Calculated properties

When lithium fluorosulfate (C2/m) ((001) in-plane biaxial strain of +1.5%, no out-of-plane cell relaxation) is calculated with DD-RSH-CAM, the theoretical smallest direct gap is 12.02 eV.
When Cu<sub>3</sub>AsSe<sub>4</sub> (I-42m) (shear strain of +3% between the [110] and [001] directions) is calculated with LDA, the density of electronic states g(E) within roughly 0.2 eV on either side of the Fermi level is 0.336 states/eV per atom, the strain energy E<sub>s</sub> is 2.095 meV/atom and the shearing stress is 1.051 GPa.
When MgV2Rh3 (P4/mmm) is calculated with HSE, the total magnetic moment per atom is 0.47 μ_B/atom.
We ran MS-PBEl on V<sub>6</sub>CN<sub>2</sub> (P-31m) and found that its heat of formation is -0.80 eV per atom.
We ran BEEF-vdW on In<sub>5</sub>PSb<sub>4</sub> (R3m) and found that its mean atomic volume is 35.2 A^3/atom.
We ran optB88-vdW on TiPtNiAl (F-43m) and found that its density of electronic states g(E) within roughly 0.2 eV on either side of the Fermi level is 0.875 states/eV per atom and its mean carrier speed at the Fermi energy is 2.881 10⁵ m/s.
When MoP2 (C2/m) is calculated with r²SCAN, the theoretical density is 5.970 g/cm³, the average distance from each atom to its closest neighbor is 2.391 Å, the unit-cell parameter a is 8.478 Å, the b-axis length is 3.170 Å, the c-axis length is 7.491 Å and the β (conventional cell) is 119.2 °. Measurements on it find c = 7.472 Å (X-ray diffraction, on the paper's own axes).
We ran RPA@PBEsol on intermetallic ScNbRuFe (F-43m) (remark: doubtful: it includes the strain energy of another functional's geometry) and found that its heat of formation is -0.32 eV per atom.
When CoCu<sub>2</sub>Sr<sub>2</sub>O<sub>2</sub>S<sub>2</sub> (I4/mmm) is calculated with vdW-DF, the heat of formation is -1.57 eV per atom.
When niobium monotelluride (P-6m2) is calculated with LDA (remark: without LO-TO splitting), the ω<sub>max</sub>(Γ) is 243 cm^-1.
When Ti4N2AsSb (P-6m2) is calculated with HSE03, the density of electronic states g(E) within roughly 0.2 eV on either side of the Fermi level is 0.382 states/eV per atom.
When YScB<sub>4</sub> (yttrium scandium boride) (Immm) is calculated with HISS, the density of electronic states g(E) within roughly 0.2 eV on either side of the Fermi level is 0.218 states/eV per atom.